Computed values

tetragonal Zr₂Ge [I4/mcm] was studied in DFT (PBEsol), where its lowest zone-center optical phonon frequency (negative if imaginary) equals 130.6 cm-1.
Within r2SCAN+rVV10, hexagonal TiVS₂Te₂ [P6̄m2] (on the lattice of TiMoS2Te2) is found to have a nearest-neighbor distance averaged over all atoms of 2.575 Å and an average distance from the V site to its 6 nearest neighbors of 2.678 Å.
monoclinic Fr₃HBrCl [C2/m] was studied in DFT (PBEsol) (remark: doubtful), where its harmonic average of the effective mass of holes over crystal directions equals 5.297 m_e.
Within r2SCAN meta-GGA, rhombohedral Mg₂ScTaO₆ [R3] is found to have a harmonic average of the effective mass of holes over crystal directions of 2.138 m_e.
Within SevenNet-0 (machine-learned potential), orthorhombic La₃As₂Se [Immm] is found to have a formation enthalpy of -1.8 eV atom⁻¹.
Within r2SCAN meta-GGA, rhombohedral NaIO₃ [R3m] is found to have an atomic volume of 18 A^3/atom. When NaIO3 (Pna21) is measured, the volume is 14.94 Å³/atom (diffraction).
Within r2SCAN meta-GGA, rhombohedral Cd₂Pt₃Si [R3̄m] is found to have a formation enthalpy of -0.5 eV atom⁻¹.
tetragonal Ti₂NbNi [P4/mmm] was studied in HSE06 hybrid DFT (remark: without LO-TO splitting), where its highest Γ-point phonon frequency equals 291 cm-1.